DFT results

LiPN2 [I-42d], uniaxial strain ε = +1% along [100] | PBEsol | bulk modulus: 135 GPa
β-silver(I) iodide [P63mc], at a pressure of 2 GPa | PBE0 | theoretical smallest direct gap: 2.717 eV; vs experiment: AgI (P63mc) at ambient pressure: band gap = 2.8 eV
rock-salt sodium fluoride, uniaxial strain ε = -3% along [110] | PBEsol | lowest optical phonon at the zone centre (negative if imaginary): 237.9 cm⁻¹
boron nitride [Fmm2], (010) biaxial strain, ε = +1% | LDA | volume: 9.0 Å³ per atom; vs experiment: unstrained BN (F-43m): volume = 5.91 Å³/atom (diffraction)